crystal & symmetry & case & theory & remark & result & expt. \\
\hline
CdMoN₂ & P6₃mc & - & r²SCAN & - & average volume per atom 12.0 A^3/atom & - \\
Sn3Si & I-42d & - & HSE06 & - & formation enthalpy 0.27 eV/atom & - \\
C₂H₆Cd & P2₁/c & pressurized to 4 GPa & rVV10 & - & calculated smallest direct gap 3.724 eV & - \\
GaAlNBi & Pmn2₁ & - & HLE17 & - & reflectance at 589 nm 44.60 %; refractive index n (λ = 589 nm) 1.868; extinction coefficient at 589 nm 2.294; refractive index n (λ = 193 nm) 1.254; extinction coefficient at 193 nm 1.725 & - \\
Cs₄RbAuO₂S & P4/mmm & - & PBEsol & - & average volume per atom 34.7 A^3/atom & - \\
PtGe₂ (platinum digermanide) & Pnnm & - & HSE06 & - & average volume per atom 17.5 A^3/atom & volume 17.39 Å³/atom (diffraction) \\
TaIr & Pm3̄m & - & PET-OMat-S (machine-learned potential) & - & average volume per atom 16.6 A^3/atom & TaIr (Pmma): volume 15.47 Å³/atom (diffraction) \\
Sr₃In₂O₄Te₂ & R3̄m & pressurized to 1.5 GPa & rVV10 & - & average volume per atom 20.3 A^3/atom & - \\
Pb₃SnSe₃Te & Amm2 & - & r²SCAN & - & average volume per atom 30.2 A^3/atom & - \\
ordered Mg₀.₄Hg₀.₂Zn₀.₄Se & I4̄m2 & - & r2SCAN+D4 & - & electron effective mass 0.15 m_e & - \\
CaCuO2 & P21/m & at 6 GPa & r2SCAN+D3(BJ) & - & density of states N(E) averaged over approximately E_F ± 0.2 eV 0.232 states/eV per atom & - \\
CrHg₃ & I4/mmm & - & LDA & not the ground state & calculated energy gap 0.00 eV & - \\